Simulation summary

* Ba3Fe2TiO9 [P63mc], at 600 K: r²SCAN+U lattice component of thermal conductivity (κl) 2.0 W/(m·K), κL (isotopically pure) 2.0 W/(m·K), lattice contribution to the thermal conductivity with 100 nm grains 1.8 W/(m·K), lattice thermal diffusivity 0.66 mm²/s, volumetric heat capacity at constant volume 3.00 MJ/(m³ K), heat-capacity-weighted relative anharmonic linewidth (% of phonon frequency) 6.3
* CuF6Ti [P-1], temperature: 300 K: r²SCAN lattice component of thermal conductivity (κl) 2.9 W/(m·K), κL (isotopically pure) 2.9 W/(m·K), lattice contribution to the thermal conductivity with 100 nm grains 2.6 W/(m·K), lattice thermal diffusivity 1.1 mm²/s, volumetric heat capacity at constant volume 2.71 MJ/(m³ K), heat-capacity-weighted relative anharmonic linewidth (% of phonon frequency) 5.5
* Al7C3N3 [P63mc], temperature: 300 K: r²SCAN lattice component of thermal conductivity (κl) 41 W/(m·K), κL (isotopically pure) 41 W/(m·K), lattice contribution to the thermal conductivity with 100 nm grains 23 W/(m·K), lattice thermal diffusivity 17 mm²/s, volumetric heat capacity at constant volume 2.41 MJ/(m³ K), heat-capacity-weighted relative anharmonic linewidth (% of phonon frequency) 0.61
* Ba4Mn3HfO12 [R-3m], at 300 K: r²SCAN+U lattice contribution to the thermal conductivity parallel to a 5.3 W/(m·K), lattice thermal conductivity κl in the b direction 5.3 W/(m·K), lattice thermal conductivity along [001] 5.4 W/(m·K)
* YFeW2O8 [P-1], at 600 K: r²SCAN+U lattice component of thermal conductivity (κl) 1.7 W/(m·K), κL (isotopically pure) 1.7 W/(m·K), lattice contribution to the thermal conductivity with 100 nm grains 1.6 W/(m·K), lattice thermal diffusivity 0.54 mm²/s, volumetric heat capacity at constant volume 3.17 MJ/(m³ K), heat-capacity-weighted relative anharmonic linewidth (% of phonon frequency) 5.2
* BaBi2CaZn [Cmc21], temperature: 600 K: r²SCAN+rVV10 lattice component of thermal conductivity (κl) 0.78 W/(m·K), κL (isotopically pure) 0.78 W/(m·K), lattice contribution to the thermal conductivity with 100 nm grains 0.67 W/(m·K), lattice thermal diffusivity 0.62 mm²/s, volumetric heat capacity at constant volume 1.26 MJ/(m³ K), heat-capacity-weighted relative anharmonic linewidth (% of phonon frequency) 4.4
* O5Sb2Sr2 [Pnma], temperature: 300 K: r²SCAN lattice contribution to the thermal conductivity parallel to a 1.5 W/(m·K), lattice thermal conductivity κl in the b direction 4.0 W/(m·K), lattice thermal conductivity along [001] 3.5 W/(m·K)
* BiFeO4 [I41md], temperature: 300 K: r²SCAN+U lattice component of thermal conductivity (κl) 11 W/(m·K), κL (isotopically pure) 11 W/(m·K), lattice contribution to the thermal conductivity with 100 nm grains 6.7 W/(m·K), lattice thermal diffusivity 4.2 mm²/s, volumetric heat capacity at constant volume 2.68 MJ/(m³ K), heat-capacity-weighted relative anharmonic linewidth (% of phonon frequency) 1.8
* shcherbinaite (O5V2), temperature: 600 K: r²SCAN+rVV10 lattice component of thermal conductivity (κl) 3.6 W/(m·K), κL (isotopically pure) 3.6 W/(m·K), lattice contribution to the thermal conductivity with 100 nm grains 3.2 W/(m·K), lattice thermal diffusivity 1.2 mm²/s, volumetric heat capacity at constant volume 3.01 MJ/(m³ K), heat-capacity-weighted relative anharmonic linewidth (% of phonon frequency) 5.5
* La3O6Sc [Cmc21], temperature: 300 K: r²SCAN lattice contribution to the thermal conductivity parallel to a 2.5 W/(m·K), lattice thermal conductivity κl in the b direction 2.1 W/(m·K), lattice thermal conductivity along [001] 3.6 W/(m·K)
* B5CdEuO10 [P21/c], temperature: 600 K: r²SCAN lattice contribution to the thermal conductivity parallel to a 2.0 W/(m·K), lattice thermal conductivity κl in the b direction 1.9 W/(m·K), lattice thermal conductivity along [001] 1.6 W/(m·K)
* O′3-type Co2Na3O6Sb, temperature: 300 K: r²SCAN+U lattice component of thermal conductivity (κl) 7.4 W/(m·K), κL (isotopically pure) 7.4 W/(m·K), lattice contribution to the thermal conductivity with 100 nm grains 5.2 W/(m·K), lattice thermal diffusivity 2.4 mm²/s, volumetric heat capacity at constant volume 3.02 MJ/(m³ K), heat-capacity-weighted relative anharmonic linewidth (% of phonon frequency) 1.9
* LiYbP4O12 [C2/c], at 600 K: r²SCAN lattice contribution to the thermal conductivity parallel to a 1.4 W/(m·K), lattice thermal conductivity κl in the b direction 1.5 W/(m·K), lattice thermal conductivity along [001] 1.2 W/(m·K)
* Al3O12Sc2Y3 garnet, temperature: 300 K: r²SCAN lattice component of thermal conductivity (κl) 6.0 W/(m·K), κL (isotopically pure) 6.1 W/(m·K), lattice contribution to the thermal conductivity with 100 nm grains 3.7 W/(m·K), lattice thermal diffusivity 2.3 mm²/s, volumetric heat capacity at constant volume 2.56 MJ/(m³ K), heat-capacity-weighted relative anharmonic linewidth (% of phonon frequency) 1.5 [experimental value: thermal conductivity = 8.5 W/(m K) (garnet, 298 K, undoped)]
* B2Se6Sr3 [C2/c], temperature: 600 K: r²SCAN+rVV10 lattice component of thermal conductivity (κl) 0.69 W/(m·K), κL (isotopically pure) 0.69 W/(m·K), lattice contribution to the thermal conductivity with 100 nm grains 0.62 W/(m·K), lattice thermal diffusivity 0.45 mm²/s, volumetric heat capacity at constant volume 1.53 MJ/(m³ K), heat-capacity-weighted relative anharmonic linewidth (% of phonon frequency) 5.5
* MoTe2 [P-6m2], at 300 K: r²SCAN+rVV10 lattice component of thermal conductivity (κl) 18 W/(m·K), κL (isotopically pure) 19 W/(m·K), lattice contribution to the thermal conductivity with 100 nm grains 8.6 W/(m·K), lattice thermal diffusivity 12 mm²/s, volumetric heat capacity at constant volume 1.50 MJ/(m³ K), heat-capacity-weighted relative anharmonic linewidth (% of phonon frequency) 0.41 [experimental value: MoTe2 (P63/mmc): thermal conductivity = 2.5 W/(m K) (single crystal, along c, 300 K, TDTR)]